DFT results

[PET-OMat-S (machine-learned potential)] hexagonal K2PbZnAs2 [#187]: volume = 33.3 A^3/atom
[PBE+D3(BJ)] hexagonal BaI2 [#189]: volume = 41.0 A^3/atom; vs experiment: BaI2 (Pnma): volume = 42.18 Å³/atom (diffraction)
[PET-OMat-S (machine-learned potential)] AgI [F-43m]: volume = 36.4 A^3/atom; vs experiment: volume = 34.31 Å³/atom (diffraction)
[PBE+U] orthorhombic LiCrSiO4 [#62]: volume = 10.0 A^3/atom
[DFT-PBEsol] TaHfC2 [P4/mmm]: volume = 11.5 A^3/atom
[PET-OMat-S (machine-learned potential)] rhombohedral CrMn3Ge4 [#146], ε_[0001] = -2.4%, uniaxial: volume = 13.7 A^3/atom
[GFN1-xTB (tight binding)] rhombohedral Ti4C3N [#166], ε_biax = -1.5% in the (0001) plane: volume = 9.5 A^3/atom
[SevenNet-l3i5+D3(BJ) (machine-learned potential)] monoclinic HfZr2TiO8 [#6], ε_biax = +3% in the (001) plane: volume = 20.4 A^3/atom
[r²SCAN+D3(BJ)] cubic InTe [#225], pressure: 0.5 GPa: volume = 29.1 A^3/atom; vs experiment: InTe (Fm-3m) at ambient pressure: volume = 29.22 Å³/atom (diffraction)
[DFT (LDA)] cubic MgPbPt6O8 [#200]: volume = 11.7 A^3/atom
[DFT-PBE] monoclinic RuNiGeSi [#6], ε_biax = -1% in the (001) plane: volume = 13.5 A^3/atom
[GFN1-xTB (tight binding)] GaAl2As3 [I-4m2], +1% biaxial strain in the (001) plane: volume = 22.6 A^3/atom